Computed values

## MnNi15Al4 [P4/mmm]
r²SCAN results
formation energy: -0.4 eV/atom

## Al2 Ge1 Se1 [I4̄2d, tetragonal], (110) surface plane
r²SCAN results
adsorption energy of whole H2 in r2SCAN: -0.05 eV

## NiOsSb4 [C2/m]
r²SCAN+rVV10 results
magnetic moment: 0.0 μB/atom

## monoclinic digallium triselenide, Oᵢ
r²SCAN results
binding energy of one added O atom: 0.63 eV
volume that one added O atom takes up: 11.7 Å³
change of the cell's net moment with one O atom added: 0.00 μB

## langbeinite-type Ba₂Zr₂Si₃O₁₂
r²SCAN results
magnetic moment: 0.0 μB/atom

## ScCrC2 [P63/mmc], (10-14) surface
r²SCAN results
work function: 3.4 eV

## scheelite-type gadolinium orthovanadate
r²SCAN+U results
density: 6.18 g/cm³
energy above competing phases: 21 meV/atom
measured: GdVO4 (I41/amd): density 5.47 g/cm³ (single crystal)

## In2SbS [P4/mmm]
r²SCAN+rVV10 results
formation energy: -0.3 eV/atom

## calcium carbonate [P1̄, triclinic]
an estimate of Ce³⁺'s light (PBEsol ΔSCF and a learned potential's force constants) results
estimated Stokes shift of Ce³⁺: 0.33 eV
estimated width of each of Ce³⁺'s two emission bands at 300 K: 240 meV

## Ca2Mg2P3 [C2/m]
r²SCAN+rVV10 results
bulk modulus: 60 GPa

## Y-Ni-In compound YNiIn₂ [Cmcm, orthorhombic], (010) surface plane, ISPIN = 1
r²SCAN results
surface energy: 1.1 J/m2

## Y-W-Rh compound YW₁₅Rh₄₈ [Fmm2, orthorhombic]
r²SCAN results
bulk modulus: 302 GPa

## Th2C [R-3m]
r²SCAN+rVV10 results
magnetic moment: 0.1 μB/atom

## Heusler ScCu2Ga [Fm-3m]
r²SCAN results
shear modulus: 46 GPa
Young's modulus: 122 GPa

## Ca-Zn-Ga compound CaZnGa₃ [I4mm, tetragonal]
r²SCAN results
formation energy: -0.4 eV/atom

## nitrogen tetroxide [Im3̄, cubic]
r²SCAN+rVV10 results
formation energy: -0.2 eV/atom